Cd2BeO3 (P21) by r2SCAN meta-GGA → average volume per atom 11.2 Å³ per atom
SrScRhS<sub>4</sub> (No. 11), no spin by r2SCAN meta-GGA → average volume per atom 20.0 Å³ per atom
YGaMoO<sub>6</sub> (No. 188) by r2SCAN meta-GGA → average volume per atom 12.2 Å³ per atom
RuIrO3 (R32) by r2SCAN meta-GGA → average volume per atom 10.7 Å³ per atom
Cu<sub>5</sub>FeO<sub>4</sub> (No. 5) by HSE06 hybrid DFT → average volume per atom 13.8 Å³ per atom
KMn<sub>2</sub>Zn<sub>2</sub>P<sub>3</sub> (No. 166) by r2SCAN meta-GGA → average volume per atom 20.1 Å³ per atom
CuNbO2(CO3) (Pccn) by r2SCAN+rVV10 → average volume per atom 11.5 Å³ per atom
Cs<sub>2</sub>ZnSn (No. 63) by r2SCAN meta-GGA → average volume per atom 44.1 Å³ per atom
Yb<sub>2</sub>CuGe<sub>4</sub>O<sub>12</sub> (No. 2) by r2SCAN+U → average volume per atom 12.9 Å³ per atom
LaGaWO<sub>6</sub> (No. 59) by r2SCAN meta-GGA → average volume per atom 12.8 Å³ per atom
Ir<sub>5</sub>Bi (No. 11) by r2SCAN meta-GGA → average volume per atom 18.8 Å³ per atom
CaIn2Te4 (P4/nbm) by r2SCAN meta-GGA → average volume per atom 34.7 Å³ per atom
MgSi5 (P4/nmm) by r2SCAN meta-GGA → average volume per atom 17.3 Å³ per atom
Cs<sub>2</sub>NiFeO<sub>4</sub> (No. 17) by r2SCAN+U → average volume per atom 18.1 Å³ per atom
BaPt<sub>2</sub>O<sub>5</sub> (No. 2) by r2SCAN meta-GGA → average volume per atom 15.7 Å³ per atom
CuI (P-3m1) by r2SCAN+rVV10 → average volume per atom 26.2 Å³ per atom; vs lab value: CuI (F-43m): volume 27.74 Å³/atom (diffraction)